When lead zirconium hafnium oxide (Pb3ZrHf2O9) in Cmmm, orthorhombic is calculated with PBEsol, the formation energy per atom is -2.6 eV atom⁻¹. We ran PET-MAD-S 1.6 (machine-learned potential) on AuGaTe2 in P3m1 (+1% biaxial strain in the (0001) plane) and found that its energy relative to the unstrained structure is 1.965 meV per atom and its average in-plane stress (tensile positive) is 1.017 GPa. We ran PBEsol on hexagonal WSi2 in P6222, hexagonal ((11-20) in-plane biaxial strain of -1%) (remark: without LO-TO splitting) and found that its ω_max(Γ) is 435 1/cm. When WSi2 (I4/mmm) is measured, the highest zone-centre phonon is 450 cm⁻¹ (film, Raman scattering). When iridium silicide (IrSi) in P213, cubic is calculated with SevenNet-l3i5 (machine-learned potential), the lowest zone-center optical phonon frequency (negative if imaginary) is 51.27 1/cm.